First-principles data

| formula | symmetry | case | observed | theory | remark | result |
|---|---|---|---|---|---|---|
| CrCo2Zn2 | I4/mmm | neutral point defect Co(Cr), periodic cell with 25 atoms | - | BLYP | - | density of states within about 0.4 eV of the Fermi level 0.818 states/eV per atom |
| ScTe3 | - | neutral point defect V(Sc) in a sheet, periodic cell with 32 atoms | - | DFT-LDA | doubtful | work function 5.0 eV |
| ordered LaIn0.5Ga0.5 | Fm-3m | - | - | PET-OMat-S (machine-learned potential) | - | lowest optical phonon at the zone centre (negative if imaginary) 97.28 cm⁻¹ |
| Y2ScGa9 | P4/mmm | neutral point defect V(Ga) (site 1 of 4), periodic cell with 24 atoms | - | HSE | - | density of states within about 0.4 eV of the Fermi level 0.323 states/eV per atom |
| BaPb3 | R-3m | (0001) surface, 22.9 Å film | - | r²SCAN | - | density of states within about 0.2 eV of the Fermi level 0.456 states/eV per atom |
| ordered Cs2AuAs0.5P0.5 | Amm2 | - | - | DFT-LDA | - | volume 32 Å³/atom |
| Al6As5Sb | Pmm2 | neutral point defect Al(Sb), periodic cell with 72 atoms | - | r2SCAN+D3(BJ) | doubtful: the moment doesn't fit the electron count, so bands are partly filled on this k-mesh | net spin moment of the cell 1 μB; largest spin moment on one atom 0.180 μB |
| MgCd5S4Te2 | P3m1 | neutral point defect V(S) (site 2 of 4), supercell size: 36 atoms, reference: pure elements | - | GGA-PBEsol | - | defect formation energy 3.0 eV |
| Cr2Ti2NbN5 | I4mm | - | - | HSE | not the ground state | largest spin moment on one atom 2.608 μB |
| Ti2VSi2Ge | Cmmm | (010) surface, 12.8 Å thick film | - | HSE | doubtful: it includes the strain energy of another functional's geometry | surface energy 1.1 J/m2 |
| Cu3Au-type PtCu3 | - | point defect Ca(Cu), 1 out of 24 | - | optPBE-vdW | - | density of states within about 0.4 eV of the Fermi level 0.366 states/eV per atom |
| B2NP | Pmc2_1 | (110) surface, 12.5 Å thick film | - | HSE | - | electron affinity 3.8 eV |
| Ga5AlP4Sb2 | Pmm2 | point defect Si(Sb), 1 out of 8 | - | r2SCAN+D3(BJ)-ATM | - | theoretical widest gap near the Fermi level 0.585 eV; theoretical gap between filled and empty levels 0.000 eV |
| Nb7AlB6 | C2 | middle pair | - | HSE | - | density of states within about 0.4 eV of the Fermi level 0.210 states/eV per atom |
| Sc2HfRh9 | P4/mmm | - | - | r²SCAN | - | density of states within about 0.4 eV of the Fermi level 0.852 states/eV per atom |
| Hf6Al2N | Fm-3m | (111) surface, 15.0 Å thick film | - | HSE | - | work function 4.2 eV |
| Zr6C2O | Pnnm | - | - | SevenNet-l3i5 (machine-learned potential) | - | bulk modulus 135 GPa |
| TiTaCr4 | F-43m | point defect Sc(Ti), 1 out of 4 | - | SevenNet-l3i5 (machine-learned potential) | - | substitution energy 0.5 eV |
| MoRu2Ni | Imm2 | (100) surface, 8.1 Å thick film | - | r²SCAN | - | work function 4.4 eV |
| BaAg2SiSe2Te2 | C2 | neutral point defect V(Ba), supercell size: 32 atoms, reference: pure elements | - | optB88-vdW | doubtful: it includes the strain energy of another functional's geometry | defect formation energy 5.2 eV |
| Sr2ScIr4Ge3 | P-4m2 | point defect In(Ge) (4-fold site), 1 out of 12 | - | r2SCAN+D3(BJ)-ATM | - | density of states within about 0.4 eV of the Fermi level 0.356 states/eV per atom |
| Y2AuP2O | C2/m | (110) surface, 11.5 Å thick film | - | HSE | - | theoretical band gap 0.7 eV |
| pyrite-type ZnO2 | - | - | ZnO2 (Pa-3): band gap = 4.5 eV (nanostructure, optical measurement) | AM05+SOC | - | theoretical widest gap near the Fermi level 2.359 eV; theoretical gap between filled and empty levels 2.359 eV |
| Ta3SiGe4 | P-43m | - | - | vdW-DF | - | energy of formation 0.8 eV/atom |